First-principles data

compound; symmetry; case; expt.; method; remark; result
Sn2Al2O5; I4/mmm, No. 139; -; -; r²SCAN+rVV10; -; "density ρ 4.85 g/cm³; energy relative to competing phases 170 meV/atom; cohesive energy per atom 5.54 eV per atom"
ReTh2Te; R-3m, No. 166; -; -; r²SCAN+rVV10; -; formation energy from the elements -0.5 eV per atom
ScYO3; P6_3cm, No. 185; -; -; r2SCAN; -; formation energy from the elements -3.8 eV per atom
U2ZnO6; P321, No. 150; -; -; r2SCAN; -; bulk modulus 145 GPa
BiS2; C2/m, No. 12; -; optical gap 1.1 eV (at an unstated temperature, by UV-Vis-NIR spectroscopy); HSE06; -; theoretical energy gap 1.7 eV
TiVO7N; Pmmn, No. 59; -; -; r²SCAN+rVV10; -; "density ρ 2.68 g/cm³; energy relative to competing phases 9 meV/atom; cohesive energy per atom 5.43 eV per atom"
γ-Ge3N4; -; -; -; r2SCAN; -; theoretical energy gap 2.7 eV
ZrBaO2; P4mm, No. 99; -; -; r2SCAN; -; net magnetic moment μ 0.0 μ_B/atom
Ba3Ti2ReO6(BO3)2; Ima2; -; -; r2SCAN; -; "largest atom-resolved magnetic moment 1.20 μB; μ_0M_s 0.00 T; energetic preference for ferromagnetism over the lowest-lying alternative ordering -71.5 meV per magnetic atom"
Ru2CuOI6; P-1, No. 2; -; -; r²SCAN+rVV10; -; "largest atom-resolved magnetic moment 0.62 μB; μ_0M_s 0.01 T; Fermi-level spin polarization magnitude 36 %"
Ru4Co3KO12; P-1, No. 2; -; -; r2SCAN; -; "shear modulus 52 GPa; elastic modulus 137 GPa"
W2TaMn5O12; P1, No. 1; -; -; r²SCAN+U; the magnetic order is undecided; net magnetic moment μ 0.1 μ_B/atom
FeCd2AgTe4; I-42m, No. 121; -; -; HSE06; -; theoretical energy gap 1.1 eV
ScGeBO5; P3_1, No. 144; -; -; r2SCAN; -; net magnetic moment μ 0.0 μ_B/atom
Ti2ON2; Ibca; (111) surface; -; r2SCAN; -; E_surf 1.1 J m-2
Fe7Ba5KO16; I-4, No. 82; -; -; r²SCAN+U; -; "density ρ 4.04 g/cm³; energy relative to competing phases 19 meV/atom"